InSb2S4Cl (C2/m): calculated and measured properties

Band gap. Calculations give 2.92 eV with PBE0, 1.41 eV with DFT-PBEsol, 1.80 eV with PBEsol with ACBN0's U's, on the r²SCAN+rVV10 structure, 1.38 eV with DFT (LDA), 1.44 eV with vdW-DF-cx, 2.07 eV with mBJ, on the r²SCAN+rVV10 structure, 2.20 eV with DFT-HSE06, 2.28 eV with DD-r²SCANH with spin-orbit coupling, on the r²SCAN+rVV10 structure, 2.62 eV with B3LYP, 1.74 eV with r²SCAN with spin-orbit coupling, on the r²SCAN+rVV10 structure, 1.56 eV with DFT-PBE, 2.27 eV with DD-RSH-CAM with spin-orbit coupling, on the r²SCAN+rVV10 structure, 1.83 eV with DFT-r2SCAN and 1.79 eV with r²SCAN+D3. Measurements give 1.8 eV (UV-vis diffuse reflectance).

Volume. Calculations give 25.24 Å³/atom with DFT-r2SCAN, 25.42 Å³/atom with DFT-HSE06, 26 Å³/atom with DFT-PBE, 24.89 Å³/atom with AM05, 24.81 Å³/atom with optB88-vdW, 25.59 Å³/atom with PBE0, 27.52 Å³/atom with vdW-DF2, 26.34 Å³/atom with LAK, 24 Å³/atom with HSEsol, 22.83 Å³/atom with DFT (LDA), 23.82 Å³/atom with vdW-DF-cx, 23.77 Å³/atom with DFT-PBEsol, 24.25 Å³/atom with optB86b-vdW and 25.13 Å³/atom with rVV10. Experiment gives 24.32 Å³/atom (293 K, diffraction).